First-principles data

## InAuO (indium gold oxide) (Cmme)
AM05 results
remark: doubtful: it relaxed to a cell whose proportions differ from the given one's by over 8%
volume: 19.4 Å³ per atom

## C, sheet, +2% uniaxial strain in its plane, at right angles to a shortest lattice vector, other dimensions held
GGA-PBEsol results
remark: doubtful: the k-mesh, or the interpolation on it, may be too coarse; without LO-TO splitting
top optical phonon: 1533 cm⁻¹

## 3C-SiC (F-43m), -3% biaxial strain in the (001) plane, other dimensions held
PBE+D3 results
lowest optical phonon at the zone centre (negative if imaginary): 835.3 cm⁻¹

## intermetallic Ag3Cu3Sn2 (Pm), +2% equibiaxial strain in (001), other strain components zero
PBE+D3 results
calculated band gap: 0.00 eV

## 1T-TiSe2
PBE+D3(BJ) results
bulk modulus: 44 GPa

## Ba3SrSi8 (Cmmm)
GGA-PBEsol results
energy of formation: -0.39 eV per atom

## ordered MgBr1.5I0.5 (P3m1)
PBE+D3(BJ) results
mean electron mass: 0.29 electron masses

## C5SiN8 (I-4)
PET-OMat-S (machine-learned potential) results
lowest optical phonon at the zone centre (negative if imaginary): 276.7 cm⁻¹

## VNi3N (vanadium nickel nitride) (Pm-3m)
GGA-PBE results
energy of formation: 0.10 eV per atom

## orthorhombic NiGe, uniaxial strain ε = -0.8% along [100]
CHGNet 0.3.0 (machine-learned potential) results
volume: 13.7 Å³ per atom
observed: unstrained NiGe (Pnma): volume = 13.40 Å³/atom (diffraction)

## GaP (R-3m)
PET-OMat-S (machine-learned potential) results
energy of formation: -0.29 eV per atom
observed: GaP (F-43m): formation enthalpy = -24 kcal/mol (298 K)

## Ta2O5 (Cmmm), +1.5% uniaxial strain along [001]
GGA-PBE results
volume: 14.3 Å³ per atom
observed: unstrained Ta2O5 (Pmmm): volume = 12.73 Å³/atom (diffraction)

## MoSe2 (molybdenum selenide), two-dimensional (2D) nanosheet, biaxial in-plane strain ε = +1%
Stillinger-Weber (force field) results
energy relative to the unstrained cell: 2.629 meV/atom
mean in-plane stress, positive in tension: 1.298 N/m

## Hf2TiS3Se3, two-dimensional (2D) nanosheet
HSE results
calculated smallest direct gap: 1.080 eV

## TaPtS2Se2 (P-3m1), +0.5% biaxial strain parallel to (0001)
PBE+D3(BJ) results
lattice constant a: 3.529 Å
lattice constant c: 10.99 Å
density: 8.377 g/cm³
mean distance to the nearest neighbour: 2.496 Å
shortest distance from Pt to its first shell of neighbours: 2.383 Å
longest distance from Pt to its first shell of neighbours: 2.383 Å

## HfTi3O8 (C222)
GGA-PBEsol results
volume: 12.0 Å³ per atom